DFT results

CsCl-type IrAl
functional: DFT-PBEsol
total magnetic moment per atom: 0.00 μ_B/atom

K3Mn2O8 (P21/m)
functional: DFT-HSE06
calculated band-gap energy: 1.20 eV

Zr3O2 (R-3c), (11-23) surface
functional: DFT-PBEsol
surface energy γ: 1.72 J m-2

LiSr3RuO6 (R-3c, rhombohedral)
functional: DFT-r2SCAN
mass density: 5.21 g/cm³
energy relative to the most stable decomposition products: -64 meV atom⁻¹
atomisation energy per atom: 5.22 eV atom⁻¹

Cd2PbAs4 (Pnma), (101) surface
functional: DFT-r2SCAN
surface energy γ: 0.44 J m-2

SrAl2O4(010) slab (P2_1, monoclinic)
functional: DFT-r2SCAN
surface energy γ: 1.48 J m-2

InAs2Se6 (C2/c, monoclinic)
functional: DFT-r2SCAN
E_form: -0.18 eV atom⁻¹

Ba3Nd4O9 (Cc)
functional: DFT-r2SCAN
bulk modulus B: 89 GPa

ordered Ta2.5Nb2.5Mo (C2/m, monoclinic)
functional: DFT-r2SCAN
V/N: 17.6 A^3/atom

CsAu3Ga2(210) slab (Pnma, orthorhombic)
functional: DFT-r2SCAN
work function: 2.94 eV

Fe7In(PO4)8 (P1, triclinic)
functional: r2SCAN+U
E_form: -2.17 eV atom⁻¹

CaAl2O4-II
functional: DFT-r2SCAN
STH level depth: 3.14 eV
hole self-trapping energy: 1.37 eV

Ni7Pt3 (Pmm2, orthorhombic), nickel interstitial
functional: DFT-r2SCAN
remark: with the framework broken
Ni binding energy (one added atom): -2.99 eV

Bi2(SeO3)2(SeO4) (C2/c, monoclinic)
functional: r2SCAN+rVV10
mass density: 6.23 g/cm³
energy relative to the most stable decomposition products: -23 meV atom⁻¹
atomisation energy per atom: 3.84 eV atom⁻¹

Ni4CuZn3(201) slab (P4/mmm, tetragonal), slab: large
functional: DFT-r2SCAN
DFT-r2SCAN adsorption energy of atomic hydrogen: -0.818 eV
E_ads of CO (r2SCAN): -2.11 eV
atomic hydrogen adsorption energy minus CO adsorption energy from the r²SCAN meta-GGA: 1.30 eV

AgSnTe2 (R-3m), (10-14) surface
functional: r2SCAN+rVV10
work function: 4.77 eV

Zn3Mn9O16 (P-4m2, tetragonal)
functional: r2SCAN+U
bulk modulus B: 153 GPa

MgSc2S4 thiospinel
functional: a hybrid's calculation of manganese's light (HSE06 ΔSCF on r2SCAN+U's structure, scaled to measurement)
Mn²⁺ emission energy: 2.236 eV

Mn23SnF48 (P1, triclinic)
functional: r2SCAN+U
V/N: 13.1 A^3/atom

LuWO4(010) slab (P2/c, monoclinic)
functional: r2SCAN+U
ΔE_ads(NH3) at a metal/metalloid cation site: -1.12 eV

Ir2Si(013) slab (Pnma, orthorhombic)
functional: the study of adsorption in BEEF-vdW (on RPBE's structures)
BEEF-vdW ensemble spread of the O* binding energy: 0.17 eV
σ(E_ads) of CO from the BEEF-vdW ensemble: 0.12 eV
BEEF-vdW ensemble uncertainty in the adsorption energy difference between O and CO: 0.19 eV

CaCoOS (P6_3mc, hexagonal)
functional: DFT-HSE06
calculated lowest direct bandgap: 3.32 eV

Na2HgSiTe4(310) slab (I-42m, tetragonal)
functional: r2SCAN+rVV10
surface energy γ: 0.37 J m-2

Tb2AuSb4 (P-4m2)
functional: r2SCAN+rVV10
remark: another defect is cheaper
lowest antisite pair formation energy: 1.34 eV